DFT results

Compound & Space group & System & Functional & Remark & Result & experimental value \\
\hline
KCaBi2O6 & Pmc2_1 & - & GGA-PBEsol & - & theoretical band-gap energy 0.00 eV & - \\
Li2EuTe2 & P-3m1 & - & r2SCAN+rVV10 & the magnetic order is undecided & magnetic moment 1.40 Bohr magnetons per atom & - \\
AgSc4InS8 & F-43m & - & GGA-PBEsol & - & magnetic moment 0.00 Bohr magnetons per atom & - \\
1100 °C-grown Si with 10^20.07/cm³ B doping & - & - & HSE (25% exact exchange in Si, 33% in Ge) & - & acceptor depth 0.0283 eV & - \\
RbAlO2 & Fd-3m & - & r²SCAN & - & magnetic moment 0.00 Bohr magnetons per atom & - \\
CsYZnSe3 & Cmcm & - & HSE & - & theoretical band-gap energy 3.11 eV & band gap 2.29 eV ((001) face, optical) \\
(CH3)2BCl (T = 150 °C) & - & - & our DFT code (PBE-D3) & - & ΔE_rxn on oxide -0.37 eV; log10 selectivity towards oxide -3.22; log10 of the precursor exposure needed to coat the hole, in Pa·s 1.46; log10 fractional coverage, slower-reacting surface -2.39 & - \\
VRhAs & P-62m & - & r²SCAN & - & magnetic moment 0.00 Bohr magnetons per atom & - \\
marcasite FeTe2 & - & - & HSE & - & theoretical band-gap energy 1.08 eV & band gap 0.92 eV (thermal gap) \\
ThCoSn & Pnma & - & GGA-PBEsol & - & magnetic moment 0.00 Bohr magnetons per atom & - \\
LaInSi & Imma & - & r²SCAN & - & magnetic moment 0.00 Bohr magnetons per atom & - \\
BaCu5S4 & I-4m2 & element: Cu, temperature: 600, vacancies: 0 & PET-MAD, by classical dynamics & - & E_a for Cu diffusion (perfect crystal, uMLIP-MD) 0.25 eV & - \\
Ir4SnB4 & P42/n & - & r²SCAN & - & ΔH_f -0.13 eV per atom & - \\
VV⁰ in 3C-SiC at (+2, +2, −2)% strain & - & - & ΔSCF r2SCAN with Berry-phase dipoles & - & Stark dipole moment along z -2.13 D & - \\
SnS grown at 300 °C (anion share 1) with Na at a doping level of 10^18.25 cm⁻³ & - & - & VASP (PBEsol with hybrid band edges) & - & log10 of the hole concentration in cm⁻³ 18.45; dopant chemical potential relative to saturation -0.328 eV & - \\
GaAs:Be (33% AlAs, [Be] = 10^17.53 cm⁻³, growth temperature 600 °C, anion share 0.42) & - & - & HSE (33% exact exchange) defect energies in mass action & an upper limit & log10 of the compensating charge concentration in cm⁻³ 12 & - \\
Th8S7 (111) surface & Fm-3m & - & GGA-PBE & - & specific surface energy 1.24 J/m² & - \\
Th3Ir3Sn2Ge & Amm2 & - & GGA-PBEsol & - & magnetic moment 0.00 Bohr magnetons per atom & - \\
VCoNi2 & Ama2 & - & r²SCAN & - & average volume per atom 10.9 Å³ per atom & - \\
CdTe grown at 480 °C (anion share 0.3) with P at a doping level of 10^16.8 cm⁻³ & - & - & our DFT code (r2SCAN) & in holes, at the solubility limit & log10 of the doping limit in cm⁻³ 18.39 & - \\
CsNi2Sb2 (001) surface & I4/mmm & non-spin-polarized & r²SCAN & - & specific surface energy 0.29 J/m² & - \\
BaSeS & P-1 & - & HSE & - & theoretical band-gap energy 1.64 eV & - \\
RaBaPt2P2 & P2_1 & - & r²SCAN & - & ΔH_f -1.19 eV per atom & - \\
KAc4As2Te3 (0001) surface & R-3m & another termination & r²SCAN & - & specific surface energy 0.61 J/m² & - \\